GGA-PBE predicts that CoFe (No. 74) (started as Imma) has a volume of 11.5 Å³ per atom. As measured, CoFe (Pm-3m) has a volume of 11.66 Å³/atom (diffraction).
MACE-MPA-0 (machine-learned potential) predicts that Ca2TiRuO6 (No. 123) has a formation energy of -2.53 eV per atom.
PBE+D3(BJ) predicts that ordered InTe0.5Se0.5 (No. 160) has a shear modulus (Hill average) of 15.04 GPa, a Young's modulus (Hill average) of 37.91 GPa, an elastic constant C11 of 58.59 GPa, an elastic constant C12 of 18.34 GPa, an elastic constant C13 of 13.72 GPa and an elastic constant C33 of 36.38 GPa.
r2SCAN meta-GGA gives cubic AlLaO3 (No. 221) (+1% uniaxial strain along [110]) a volume of 10.9 Å³ per atom. Measurements on unstrained AlLaO3 (Pm-3m) find a volume of 11.08 Å³/atom (diffraction).
PET-MAD-S 1.6 (machine-learned potential) gives Y2Mg3Zn5 (Amm2) a formation energy of -0.20 eV per atom.
GGA-PBEsol gives Zn6GaAl3O12 (No. 8) (-1% biaxial strain in the (001) plane) a hole mass (harmonic mean over directions) of 1.216 m_e, an energy relative to the unstrained cell of 1.704 meV/atom and a mean in-plane stress, positive in tension of -2.242 GPa.
HSE06@PBE gives MgAg2GeTe4 (No. 82) (-1.6% biaxial strain in the (001) plane) (remark: doubtful: the step to a band edge, which was taken from another method's bands, may not hold here) a calculated smallest direct gap of 0.998 eV.
GGA-PBEsol predicts that ordered GeSe0.5Te0.5 (No. 156) (+1.5% uniaxial strain along [11-20], other dimensions held) has a hole mass (harmonic mean over directions) of 0.096 m_e, an energy relative to the unstrained cell of 1.628 meV/atom and a uniaxial stress, positive in tension of 1.616 GPa.
DFT-LDA predicts that Cu3Sn (Pmmn) (at 6 GPa) has a volume of 13.0 Å³ per atom. As measured, Cu3Sn (Pmmn) at ambient pressure has a volume of 14.05 Å³/atom (diffraction).
HSE06@PBE gives CdSnSi2O6 (No. 15) (-1.2% biaxial strain in the (001) plane) a calculated smallest direct gap of 4.288 eV.
GGA-PBEsol predicts that ordered Ta0.25Nb0.75P (No. 5) (+3% biaxial strain in the (010) plane, other dimensions held) has a mean distance to the nearest neighbour of 2.555 Å, a shortest distance from Nb to its first shell of neighbours of 2.553 Å and a longest distance from Nb to its first shell of neighbours of 2.587 Å.
r2SCAN meta-GGA gives NaGaSeTe (No. 99) a lattice constant a of 3.456 Å, a lattice constant c of 8.244 Å, a density of 5.046 g/cm³ and a mean distance to the nearest neighbour of 2.991 Å.
PET-MAD-S 1.6+D3(BJ) (machine-learned potential) predicts that Ga3AlAsSb3 (No. 160) (+3% biaxial strain in the (0001) plane) has an energy relative to the unstrained cell of 18.73 meV/atom and a mean in-plane stress, positive in tension of 3.519 GPa.
MS2 gives a sheet of ordered W0.5Mo0.5Te2 an ionization energy of 4.93 eV.
SCAN gives C16 Al2Cu a density of states within about 0.4 eV of the Fermi level of 0.328 states/eV per atom.
SCAN gives GaSc2BN4 (No. 156) a hole mass (harmonic mean over directions) of 0.611 m_e.
vdW-DF-cx gives InGa3Te2Se2 (P3m1) a lowest optical phonon at the zone centre (negative if imaginary) of 18.14 cm⁻¹.
HSEsol predicts that vanadium(IV) oxide (No. 225) has a magnetic moment of 0.33 μB per atom.
GGA-PBEsol gives CsCl-type ZrRu (-1.2% biaxial strain in the (001) plane) a density of states within about 0.2 eV of the Fermi level of 0.315 states/eV per atom, a mean Fermi velocity of 6.970 10⁵ m/s, an energy relative to the unstrained cell of 5.812 meV/atom and a mean in-plane stress, positive in tension of -4.715 GPa.
HSE06 hybrid DFT gives ordered Sc0.75Al0.25N (No. 65) (+2% uniaxial strain along [001], other dimensions held) a calculated smallest direct gap of 1.231 eV.
GGA-PBEsol gives FeSi-type cobalt monogermanide (at 10 GPa) a calculated band gap of 0.00 eV. As measured, CoGe (P213) at ambient pressure has a band gap of 0 eV (metallic, no gap).
AM05 predicts that NiCuAl5 (No. 160) (remark: doubtful: it includes the strain energy of another functional's geometry) has a formation energy of -0.16 eV per atom.
GGA-PBEsol gives In4GaPAs4 (No. 160) (+1.2% uniaxial strain along [0001]) an energy relative to the unstrained cell of 1.141 meV/atom and a uniaxial stress, positive in tension of 1.178 GPa.
r2SCAN meta-GGA gives sodium magnesium trifluoride (No. 62) (+1.5% biaxial strain in the (001) plane) a longest distance from Mg to its first shell of neighbours of 2.002 Å.